Simulation summary

Crystal, Space group, System, Functional, Remark, Result, experiment
Al4 Ta1 Ti1, #38, -, LDA, -, "near-Fermi-level density of states (DOS, window half-width ≈ 0.2 eV) 0.432 states/eV per atom", -
Bi3 Sb1 Te6, #6, -1.2% uniaxial strain along [100], rev-vdW-DF2, doubtful: the gap is so narrow that the bands may be inverted, electron effective mass m* 0.08 m₀, -
Gd5 In4 Pd2, #55, -, PBE+U, -, formation enthalpy -0.66 eV per atom, -
Au1 Cs3 Te1, #194, at 2 GPa, PBEsol, -, cell length a 8.104 Å; length of lattice vector c 8.616 Å; ρ_calc 4.901 g/cm^3; mean distance to the closest neighbouring atom 3.508 Å; shortest center-to-vertex distance in the Cs coordination polyhedron 3.370 Å; d_max from Cs to its first coordination shell 3.370 Å, -
Ge3 Hf1 Si3 W2, #107, -, MS2, -, "near-Fermi-level density of states (DOS, window half-width ≈ 0.2 eV) 0.237 states/eV per atom", -
fluorite-type NiSi2, -, -, PBE, -, "near-Fermi-level density of states (DOS, window half-width ≈ 0.2 eV) 0.304 states/eV per atom; Fermi velocity averaged over the Fermi surface 6.851 10⁵ m/s", -
Ca2 O6 P1 Sb1, #225, -, PBE, -, ρ_calc 4.477 g/cm^3; mean distance to the closest neighbouring atom 1.991 Å; cell length a 7.872 Å; mean distance between the calcium site and the 12 closest atoms 2.793 Å, -
Al2 La1 Lu1 O6, #164, -, PBE+D3(BJ), doubtful: it includes the strain energy of another functional's geometry, formation enthalpy -3.21 eV per atom, -
Al6 In1 Sb7, #160, -, PET-OMat-S (machine-learned potential), -, wavenumber of the lowest-lying optical phonon at the Brillouin zone centre (negative if imaginary) 25.05 1/cm, -
2H-Ag, -, +0.5% uniaxial strain along [0001], PBE, -, wavenumber of the lowest-lying optical phonon at the Brillouin zone centre (negative if imaginary) 64.15 1/cm, -
V2FeO3F3, P21, -, r²SCAN, -, magnetization M 0.82 Bohr magnetons per atom, -
Al1 As3 Ga2, #156, -0.8% biaxial strain in the (10-10) plane, PET-OMAD-S (machine-learned potential), -, "ΔE vs. the undeformed cell 1.218 meV per atom; average in-plane normal stress (+ tensile, − compressive) -1.074 GPa", -
CsCl-type PdBe, -, -, PBE, -, formation enthalpy -0.57 eV per atom, -
Ag1 Al1 O2, #160, -, PET-OMat-S (machine-learned potential), -, cell volume per atom 11.1 Å3/atom, Ag1 Al1 O2 (P63/mmc): volume = 11.09 Å³/atom (diffraction)
PbRuO3, Pm-3m, -, LDA (VWN), -, magnetization M 0.22 Bohr magnetons per atom, -
Ruddlesden–Popper Li2SrNb2O7, #139, -, MACE-MPA-0 (machine-learned potential), -, cell volume per atom 12.4 Å3/atom, volume = 11.76 Å³/atom (diffraction)
K2 Mo1 O6 Zr1, #123, at 8 GPa, PBE, -, cell volume per atom 13.0 Å3/atom, -
Hf1 N1 Zr1, #65, -1% uniaxial strain along [010], optB86b-vdW, -, "near-Fermi-level density of states (DOS, window half-width ≈ 0.2 eV) 0.464 states/eV per atom", -
InAgSe, Pmmm, at 15 GPa, revPBE, -, "near-Fermi-level density of states (DOS, window half-width ≈ 0.4 eV) 0.373 states/eV per atom", -
Ca1 Nb2 O6 Sr1, #123, -, LDA, doubtful: it includes the strain energy of another functional's geometry, formation enthalpy -3.26 eV per atom, -
Ca2 O4 Sn1, #55, -, PBE, -, cell length a 5.793 Å; lattice parameter b 9.825 Å; length of lattice vector c 3.303 Å; ρ_calc 4.644 g/cm^3; mean distance to the closest neighbouring atom 2.179 Å; shortest center-to-vertex distance in the Sn coordination polyhedron 2.056 Å, "a = 5.75, b = 9.699, c = 3.266 Å (orthorhombic Pb2PtO4-type, powder XRD, on the paper's own axes)"
As2 Bi2 Nb3 Ta1, #25, +4.5% uniaxial strain along [001], WC, -, cell volume per atom 20.5 Å3/atom, -
Mg1 O2 Zn1, #156, P3m1 order with 50% unlike pairs, HSE06@PBE, -, computed energy gap 3.47 eV, Mg0.5Zn0.5O (alloy): band gap = 4.5 eV (film)
AlB3N3P, Cm, +3% biaxial strain in the (001) plane, PBEsol, -, computed energy gap 0.99 eV, -
B1 Ga1 Sb2, #160, -, LDA, without LO-TO splitting, maximum zone-center phonon frequency (no LO-TO splitting) 563 1/cm, -
Ag1 Al1 Cu1 Pt1, #47, -, r²SCAN, -, "near-Fermi-level density of states (DOS, window half-width ≈ 0.2 eV) 0.339 states/eV per atom; Fermi velocity averaged over the Fermi surface 7.813 10⁵ m/s", -
cubic BaZrO3, #221, +1.2% uniaxial strain along [111], PET-MAD-S 1.6 (machine-learned potential), -, wavenumber of the lowest-lying optical phonon at the Brillouin zone centre (negative if imaginary) 95.01 1/cm, -
Ag1 F2 Li1, #166, -, PET-MAD-S 1.6 (machine-learned potential), -, formation enthalpy -2.16 eV per atom, -
Ba1 Ca1 O6 Ti2, #121, +3.6% biaxial strain in the (100) plane, PBEsol, doubtful, ΔE vs. the undeformed cell 32.95 meV per atom, -
diamond cubic Sn, -, -, GFN1-xTB (tight binding), -, empirically estimated Vickers hardness 2.568 GPa; polycrystalline longitudinal sound velocity 3.774 km s⁻¹; polycrystalline shear wave velocity 1.724 km s⁻¹; Debye temperature from elastic constants 177.8 K, "Debye temperature = 210 K (gray); Sn (I41/amd): longitudinal speed of sound = 3320 m/s, or 3.32 km/s (298 K, rolled); Sn (bct, I41/amd): Vickers hardness = 5 kgf/mm² (annealed); Sn (β-Sn (white), I41/amd): transverse speed of sound = 1650 m/s (293 K)"
Hf1 O6 Pb2 Zr1, #87, -, PBE, -, cell volume per atom 14.3 Å3/atom, -
TaN, P63/mmc, -, PBE+SOC, -, computed energy gap 0.00 eV, "TaN (ε, hexagonal, P-62m): band gap = 0 eV (a metal, no gap)"